First-principles data

Formula; Symmetry; System; Method; Remark; Highest optical phonon frequency at Γ [1/cm]; measured
Li2ZnMnO4; P-6m2; -; PET-OMat-S (machine-learned potential); without LO-TO splitting; 574; -
silver gallate; R3̄m; fixed AgInO₂ cell; vdW-DF-cx; without LO-TO splitting; 511; unstrained AgGaO2 (3-layer polytype, R-3m): highest zone-centre phonon = 674 cm⁻¹ (powder, Raman)
SiGe; Cm; -0.8% isotropic strain within the (010) plane; DFT-PBE; without LO-TO splitting; 474; Si0.5Ge0.5 (diamond-type random alloy, Fd-3m): highest zone-centre phonon = 490 cm⁻¹ (film, 300 K, Raman scattering)
cubic barium titanium oxide; -; ε_[110] = -0.8%, uniaxial; SevenNet-l3i5 (machine-learned potential); without LO-TO splitting; 462; unstrained BaTiO3 (P4mm): highest zone-centre phonon = 515 cm⁻¹ (single crystal, Raman)